At the HISS level, SiS2 (Pna21) (+1.5% biaxial strain in the (001) plane) (remark: without LO-TO splitting) shows a top zone-centre optical mode of 597 cm⁻¹. Experiment gives unstrained SiS2 (bulk chain structure of edge-sharing tetrahedra, Ibam) a highest zone-centre phonon of 630 cm⁻¹ (Raman). At the BLYP level, cubic TaMnIrAl (F-43m, cubic) (remark: without LO-TO splitting) shows a top zone-centre optical mode of 291 cm⁻¹. At the DFT (PBEsol) level, tetragonal AgInGeO4 (I-4, tetragonal) (remark: without LO-TO splitting) shows a top zone-centre optical mode of 756 cm⁻¹. According to DFT (PBEsol), monoclinic SnPbGe4S2Te4 (Cm, monoclinic) (+1.5% biaxial strain in the (001) plane) (remark: without LO-TO splitting) has a top zone-centre optical mode of 205 cm⁻¹. At the DFT (PBEsol) level, BaSrCu2S2F2 (P4mm) (remark: without LO-TO splitting) shows a top zone-centre optical mode of 306 cm⁻¹. According to DFT (PBEsol), CsNa2BiBr6 (R3) (+1.2% biaxial strain in the (0001) plane) (remark: without LO-TO splitting) has a top zone-centre optical mode of 164 cm⁻¹. At the DFT (LDA) level, cubic In3Zn (Pm-3m, cubic) (remark: without LO-TO splitting) shows a top zone-centre optical mode of 131 cm⁻¹. At the PET-OMAD-S (machine-learned potential) level, Al5N2P3 (R3m) (-1.6% uniaxial strain along [11-20]) (remark: without LO-TO splitting) shows a top zone-centre optical mode of 677 cm⁻¹. At the GFN1-xTB (tight binding) level, tetragonal InAl2As3 (I-4m2, tetragonal) (remark: doubtful: it relaxed to a cell whose proportions differ from the given one's by over 8%; without LO-TO splitting) shows a top zone-centre optical mode of 350 cm⁻¹. At the DFT (r2SCAN) level, tetragonal AgCuHgGeSe4 (I-4, tetragonal) (remark: without LO-TO splitting) shows a top zone-centre optical mode of 260 cm⁻¹. At the PET-MAD-S 1.6 (machine-learned potential) level, cubic IrRh7 (Fm-3m, cubic) (remark: without LO-TO splitting) shows a top zone-centre optical mode of 234 cm⁻¹. At the DFT (PBEsol) level, trigonal MgO (P3m1, trigonal) (+1.2% shear strain between [1-100] and [11-20]) (remark: without LO-TO splitting) shows a top zone-centre optical mode of 660 cm⁻¹. When unstrained MgO (rocksalt, Fm-3m) is measured, the highest zone-centre phonon is 396.5 cm⁻¹ (single crystal, 295 K, infrared reflectance). At the r²SCAN+rVV10 level, monoclinic SnGeSeTe (P2_1/m, monoclinic) (-1% uniaxial strain along [010]) (remark: without LO-TO splitting) shows a top zone-centre optical mode of 208 cm⁻¹. According to PET-OMAD-S (machine-learned potential), orthorhombic MgHg3Se3Te (Pmm2, orthorhombic) (remark: without LO-TO splitting) has a top zone-centre optical mode of 272 cm⁻¹. According to SevenNet-l3i5 (machine-learned potential), CsNaZn2Sb2 (P-3m1) (remark: without LO-TO splitting) has a top zone-centre optical mode of 183 cm⁻¹. According to DFT (r2SCAN), tetragonal SrAgTeCl (P4/nmm, tetragonal) (remark: without LO-TO splitting) has a top zone-centre optical mode of 236 cm⁻¹. At the hybrid DFT (HSE06) level, monoclinic Sb2S5 (C2/c, monoclinic) (remark: without LO-TO splitting) shows a top zone-centre optical mode of 373 cm⁻¹. According to DFT (r2SCAN), rhombohedral In2Al2AsP3 (R3m, rhombohedral) (remark: without LO-TO splitting) has a top zone-centre optical mode of 443 cm⁻¹. At the PET-OMAD-S (machine-learned potential) level, rhombohedral YZrAs2 (R-3m, rhombohedral) (remark: without LO-TO splitting) shows a top zone-centre optical mode of 234 cm⁻¹. At the DFT (LDA) level, InGa2AlAs4 (Pmm2) (remark: without LO-TO splitting) shows a top zone-centre optical mode of 373 cm⁻¹. According to DFT (LDA), cubic TiTaMoAl (F-43m, cubic) (remark: without LO-TO splitting) has a top zone-centre optical mode of 332 cm⁻¹. At the EAM (force field) level, L11 PtPd (R-3m, rhombohedral) (remark: without LO-TO splitting) shows a top zone-centre optical mode of 197 cm⁻¹. At the hybrid DFT (HSE06) level, trigonal BaMgAg2V2O8 (P-3, trigonal) (+2.25% uniaxial strain along [1-100]) (remark: without LO-TO splitting) shows a top zone-centre optical mode of 912 cm⁻¹. According to DFT (r2SCAN), tetragonal SiSe2 (I-42d, tetragonal) (at 3 GPa) (remark: without LO-TO splitting) has a top zone-centre optical mode of 461 cm⁻¹. When SiSe2 (bulk chain structure of edge-sharing tetrahedra, Ibam) at ambient pressure is measured, the highest zone-centre phonon is 515 cm⁻¹ (Raman). According to r²SCAN+D3(BJ)-ATM, hexagonal Ca2NI (P6_3/mmc, hexagonal) (+3% biaxial strain in the (10-10) plane, other dimensions held) (remark: without LO-TO splitting) has a top zone-centre optical mode of 456 cm⁻¹. At the DFT (PBEsol) level, tetragonal MoAu2Ag (P4/mmm, tetragonal) (remark: without LO-TO splitting) shows a top zone-centre optical mode of 199 cm⁻¹. According to PET-OMat-S (machine-learned potential), tetragonal TaWIr6 (P4/mmm, tetragonal) (remark: without LO-TO splitting) has a top zone-centre optical mode of 187 cm⁻¹. At the r²SCAN+D3(BJ) level, tetragonal Ta2Se (P4/nmm, tetragonal) (-2.4% uniaxial strain along [110], other dimensions held) (remark: without LO-TO splitting) shows a top zone-centre optical mode of 220 cm⁻¹. At the DFT (r2SCAN) level, orthorhombic HfSn2GeO8 (Pmmm, orthorhombic) (remark: without LO-TO splitting) shows a top zone-centre optical mode of 843 cm⁻¹. According to DFT (PBEsol), chalcopyrite ZnSnN2 (at 5 GPa) (remark: without LO-TO splitting) has a top zone-centre optical mode of 664 cm⁻¹. According to hybrid DFT (HSE06), tetragonal BaCdCu2Zn (I-4m2, tetragonal) (remark: without LO-TO splitting) has a top zone-centre optical mode of 143 cm⁻¹. At the PET-OMat-S (machine-learned potential) level, herzenbergite (SnS) (remark: without LO-TO splitting) shows a top zone-centre optical mode of 274 cm⁻¹.